1. Ti2BeB3 [No. 25]: r2SCAN meta-GGA total magnetic moment per atom 0.00 μ_B/atom
2. FeCo2Al4 [No. 139], (101) facet: r2SCAN meta-GGA E_surf 1.96 J/m2
3. ScNiSi [Pnma], (101) surface, slab: large: r2SCAN meta-GGA r²SCAN adsorption energy of O -2.009 eV
4. La3Au4 [R-3], (10-10) surface: r2SCAN meta-GGA E_surf 0.91 J/m2
5. HfZr2Ge2 [No. 127]: r2SCAN+rVV10 formation energy per atom -0.89 eV/atom
6. Sc2GaTe [Cmcm]: r2SCAN+rVV10 modulus of rigidity 46 GPa, modulus of elasticity 113 GPa
7. CdBeS2 [No. 122]: r2SCAN meta-GGA formation energy per atom -0.98 eV/atom
8. Mn11Ge8 [Pnma], (001) surface: r2SCAN meta-GGA (remark: on (001), with the saddle 0.08 eV below the gas) H2O dissociation barrier starting from the gas-phase molecule at the r2SCAN level 0.00 eV
9. Y4GaN3 [No. 194], (10-12) facet: r2SCAN+rVV10 workfunction 2.91 eV
10. N2O [No. 62]: HSE06 hybrid DFT computed direct band gap 7.64 eV
11. Ta3B2 [No. 127], interstitial B: r2SCAN meta-GGA binding energy (BE) of one additional B atom -2.59 eV, change in cell volume induced by one extra boron atom 10.0 Å3, B-induced change in net cell magnetic moment (one atom added) 0.00 Bohr magnetons
12. Ba2FeO4 [P21/c]: r2SCAN meta-GGA V/N 16.9 Å^3/atom
13. chalcopyrite ZnGeP2 [No. 122]: HSE06+D3 computed band gap 1.87 eV [expt.: band gap = 2.1 eV (single crystal, 300 K)]
14. Ba2VO4 [No. 14]: r2SCAN+U Gibbs free energy of OH adsorption -1.36 eV, ΔG_O* − ΔG_OH* -0.52 eV
15. Sc2OsSn [No. 123]: r2SCAN+rVV10 (remark: with spin-orbit coupling) decomposition energy (negative if stable) 60 meV atom⁻¹
16. CrGa15Si8Te8 [No. 5]: r2SCAN+rVV10 total magnetic moment per atom 0.00 μ_B/atom
17. Pd8Au2Al [No. 12]: r2SCAN meta-GGA compression modulus 177 GPa
18. Ba4HfTi3O12 [I4mm]: r2SCAN meta-GGA crystallographic density Dx 6.64 g/cc, decomposition energy (negative if stable) 8 meV atom⁻¹, cohesive energy of the solid 6.59 eV/atom
19. Mg3In2S6 [No. 12]: the study of doping limits (r2SCAN, against HSE06's band edges) p-type pinning energy relative to the VBM 1.21 eV, n-type doping limit below the conduction band minimum 0.35 eV
20. Sc [Fm-3m]: r2SCAN+rVV10 total magnetic moment per atom 0.92 μ_B/atom
21. PbSi23Se48 [C2], (13-1) surface: r2SCAN+rVV10 E_surf 0.14 J/m2
22. BaAuGa2Ge [No. 107], neutral Ba vacancy: r2SCAN with the RPA's correction formation energy of a neutral vacancy of the least electronegative element, including the random phase approximation correction 3.94 eV
23. TbTaO4 [No. 13], treated as non-magnetic: r2SCAN+rVV10 (remark: 4f levels left out) computed direct band gap 4.96 eV [expt.: TbTaO4 (C2/c): band gap = 4.0 eV (optical transmittance)]
24. Ti3TaIn2 [No. 65]: r2SCAN+rVV10 modulus of rigidity 52 GPa, modulus of elasticity 136 GPa
25. α-SrCN2: the study of doping limits (r2SCAN+rVV10, against HSE06's band edges) p-type pinning energy relative to the VBM 1.23 eV
26. AgMg2InSe4 [Cm]: r2SCAN meta-GGA V/N 27.1 Å^3/atom
27. TiSnS3 [No. 62]: HSE06+D3 formation energy per atom -1.09 eV/atom
28. ordered In2Sn0.25Si1.75O7 [No. 8], (11-2) facet: r2SCAN meta-GGA E_surf 1.23 J/m2
29. Ti3CuO [No. 63]: r2SCAN meta-GGA compression modulus 172 GPa
30. Ni2PtB [No. 63]: r2SCAN meta-GGA modulus of rigidity 67 GPa, modulus of elasticity 183 GPa
31. Ca3Sn2O7 [No. 36]: DD-r2SCANH with spin-orbit coupling bandgap difference (lowest direct − fundamental, DD-r2SCANH) 0.03 eV
32. Rb2S3 [No. 36]: r2SCAN+rVV10 modulus of rigidity 10 GPa, modulus of elasticity 25 GPa